{"compound": "InAuS3", "space_group": "Cc", "system": "+1.5% biaxial strain in the (001) plane", "method": "PBEsol", "ΔE vs. the undeformed cell [meV/atom]": 1.013, "average in-plane stress (tensile positive) [GPa]": 0.664}
{"compound": "octalithium stannate (Li₈SnO₆)", "space_group": "P6₃cm", "method": "rigid-ion Morse (force field)", "cell volume per atom [Å^3/atom]": 10.1, "experiment": "Li8SnO6 (R-3): volume = 8.77 Å³/atom (diffraction)"}
{"compound": "magnesium diiodide (MgI₂)", "space_group": "P4/mmm", "method": "PBE+D3(BJ)", "E_form [eV per atom]": -0.84, "experiment": "MgI2 (P-3m1): formation enthalpy = -87.5 kcal/mol (298 K)"}
{"compound": "hexagonal diamond elemental tin", "method": "LDA", "ρ [g/cm³]": 5.824, "⟨dNN⟩ [Å]": 2.798, "a-axis lattice constant [Å]": 4.566, "cell parameter along the c axis [Å]": 7.500, "mean distance d_avg of the 4 nearest atoms from the Sn site [Å]": 2.801, "experiment": "Sn (white tin (tetragonal), I41/amd): density = 7.31 g/cm³"}
{"compound": "MoSTe", "space_group": "R3m", "system": "(0001) biaxial strain, ε = -1.5%", "method": "PBE+D3(BJ)", "a-axis lattice constant [Å]": 3.273, "cell parameter along the c axis [Å]": 19.26, "ρ [g/cm³]": 7.128, "⟨dNN⟩ [Å]": 2.504, "min. Mo–1NN distance [Å]": 2.405, "maximum first-shell bond length around molybdenum [Å]": 2.701}
{"compound": "MgCdS2", "space_group": "R3m", "system": "+1% biaxial strain in the (0001) plane", "method": "PET-OMat-S (machine-learned potential)", "lowest optical-branch frequency at the BZ center (negative for an imaginary mode) [cm-1]": 62.43}
{"compound": "MnP-type zirconium monotelluride", "method": "PBEsol", "a-axis lattice constant [Å]": 7.323, "lattice constant b [Å]": 3.724, "cell parameter along the c axis [Å]": 6.923, "ρ [g/cm³]": 7.698, "⟨dNN⟩ [Å]": 2.849, "shortest distance between zirconium and a neighbouring atom [Å]": 2.849, "experiment": "a = 7.391, b = 3.772, c = 6.943 Å (293 K, diffraction, on the paper's own axes)"}
{"compound": "KLaZr2O6", "space_group": "Amm2", "system": "on the lattice of KLaTi2O6", "method": "PBE", "calculated minimum vertical band gap [eV]": 3.384}
{"compound": "Ga₃AlP₃As", "space_group": "Cm", "system": "+3% strain applied along the [010] axis", "method": "HSE06@PBE", "calculated Eg [eV]": 1.85}
{"compound": "Mg₃PAs", "space_group": "Cmme", "method": "PET-MAD-S 1.6 (machine-learned potential)", "E_form [eV per atom]": -0.62}
{"compound": "TlAlSe₂", "space_group": "I4/mcm", "method": "PET-MAD-S 1.6 (machine-learned potential)", "cell volume per atom [Å^3/atom]": 26.5}
{"compound": "YAl₃N₄", "space_group": "P3m1", "method": "r²SCAN", "calculated Eg [eV]": 2.88}